Computed values

Q: What does r2SCAN+rVV10 give for Sc3Sb2Te [Immm]?
A: The magnetic moment per atom is 0.00 Bohr magnetons per atom.

Q: What does r2SCAN meta-GGA give for ullmannite-type PdSbS [P213]?
A: The bulk modulus B0 is 95 GPa.

Task: estimate the r2SCAN+DMFT at 600 K with J = 0.57 eV, no U on the anions and a fixed double counting result for monoclinic CoSe4Ti2 [C2/m] (j: 0.57, double counting: fixed, bands: r2scan, kelvin: 600, wavelength: 5000).
Answer: paramagnetic gap from the DMFT optics calculation 0.0 eV, DMFT reflectance at 5000 nm 78 %, α(5000 nm) from DMFT 19.4 per μm, optical spectral weight ratio SW_DMFT/SW_band (0.5 eV cutoff) 71 %, solar absorptance αs of the smooth metallic surface (DMFT) 60.1 % and visible light transmittance of a 10 nm metal film (DMFT) 43 %

Q: What does r2SCAN meta-GGA give for a monoclinic Ba2Se4Si(011) slab [P21/m]?
A: The surface energy per unit area is 0.28 J/m^2.

Q: What does Boltzmann equation in r2SCAN, with Zn's mass set to 24.3 give for rhombohedral MgO6Ti2Zn [R3] (temperature: 300, mass of: Zn, mass: 24.3)?
A: The relative coherence contribution to the lattice thermal conductivity at 300 K (BTE, r2SCAN, one element's mass changed) is 7.58 %, the Γ_4ph/Γ_total of heat-carrying phonons at 300 K (r2SCAN, BTE, mass of one element changed) is 8.7 %, the κ-weighted median phonon MFP at 300 K with mass substitution on one element (Boltzmann transport, r2SCAN meta-GGA) is 42.0 nm, the r2SCAN phonon thermal conductivity in the a direction at 300 K from Boltzmann transport theory with one element's mass artificially altered is 8.54 W/mK, the κL along b at 300 K (r2SCAN, phonon BTE, modified mass for one element) is 8.54 W/mK and the phonon thermal conductivity in the c direction at 300 K from the BTE with r2SCAN force constants and one element assigned a different mass is 7.55 W/mK.

Task: estimate the Eliashberg theory (on r2SCAN's linear response, with PBEsol's spin-orbit correction) result for Ge3Te4 [R-3m].
Answer: clean-limit coherence length (r2SCAN, with any SOC correction) 59 nm, λ × mean-squared phonon energy from r2SCAN (SOC correction included, if any) 99 meV² and α²F-weighted log-average phonon energy from r2SCAN, including any correction for SOC 7.6 meV

Task: estimate the r2SCAN meta-GGA result for cubic Al5Se4Te4 [F-43m].
Answer: volumetric mass density 4.64 g/cm³, formation energy with respect to competing phases 142 meV per atom, cohesive energy per atom 3.50 eV atom⁻¹ and electronic DOS g(EF) 0.73 per eV per atom

Q: What does r2SCAN meta-GGA give for tetragonal Cu2Sb2Sr [P4/nmm]?
A: The ratio of the second-largest to the largest principal plasma energy is 1, the solar absorptivity of a planar surface is 49 %, the visible light transmittance of a film 10 nm thick is 34 %, the −ε′/ε″ (633 nm) is 0.00, the optical reflectivity at a wavelength of 633 nm is 31 % and the polarization contrast in reflectance at 633 nm is 17 points.

Task: estimate the r2SCAN+rVV10 result for orthorhombic F4Li2Mg [Pbam].
Answer: volumetric mass density 2.83 g/cm³, formation energy with respect to competing phases 35 meV per atom and cohesive energy per atom 4.68 eV atom⁻¹

Task: estimate the r2SCAN meta-GGA result for a (110) slab of tetragonal cobalt distannide (CoSn2) [I4/mcm].
Answer: work function Φ 4.62 eV

Q: What does r2SCAN+rVV10 give for tetragonal AsMg3N [I4/mcm] (ISPIN = 1)?
A: The volume per atom is 14.8 Å3/atom.

Q: What does a constant relaxation time in r2SCAN give for triclinic Bi3O12SbW2 [P1] (temperature: 900, doping: 19)?
A: The n-type Seebeck coefficient S (10¹⁹ cm⁻³, 900 K, CRTA) is -512 uV/K and the Seebeck coefficient at 900 K and a hole concentration of 10¹⁹ cm⁻³ in the constant relaxation time approximation is 544 uV/K.

Q: What does r2SCAN, harmonic give for beta-germanium(IV) nitride [P63/m]?
A: The lowest zone-center optical phonon frequency from r2SCAN (imaginary modes shown as negative) is 113 1/cm, the highest zone-centre mode frequency from r²SCAN, neglecting LO–TO splitting is 916 1/cm, the r2SCAN minimum phonon frequency ω_min over cell-doubling modes (< 0 if imaginary) is 56 1/cm, the r2SCAN most negative phonon frequency (0 if no imaginary modes) is 0 1/cm, the upper limit of the r2SCAN phonon spectrum is 930 1/cm and the average phonon frequency ⟨ω⟩ calculated with r2SCAN is 476 1/cm.
As measured, Ge3N4 (Fd-3m) has a highest zone-centre phonon of 854 cm⁻¹ (polycrystal, Raman).

Q: What does r2SCAN meta-GGA give for CaAs2O6 [P-31m]?
A: The ion-clamped dielectric constant is 3.36, the lowest zone-centre optical mode frequency is 193 1/cm and the maximum phonon frequency ω_max at Γ (with NAC) is 783 1/cm.

Q: What does r2SCAN meta-GGA give for tetragonal Ge6IrSr2Zn [P4mm]?
A: The volumetric mass density is 6.96 g/cm³, the formation energy with respect to competing phases is 44 meV per atom, the cohesive energy per atom is 3.98 eV atom⁻¹ and the electronic DOS g(EF) is 0.27 per eV per atom.

Task: estimate the r2SCAN+rVV10 result for In2TeSe4 [I4/m].
Answer: κ_lat along the a axis at 300 K from the phonon Boltzmann equation in r2SCAN 2.93 W/mK, lattice thermal conductivity along the b axis at 300 K (BTE, r2SCAN) 2.93 W/mK, c-axis lattice thermal conductivity at 300 K from the Boltzmann transport equation with r2SCAN 3.94 W/mK, phonon mean free path at 50% cumulative lattice thermal conductivity at 300 K (BTE, r2SCAN) 50.4 nm, κL (avg., isotopically pure, 300 K, r2SCAN-BTE) 3.30 W/mK and four-phonon contribution to the total scattering rate of heat-carrying phonons at 300 K (BTE, r2SCAN) 11.3 %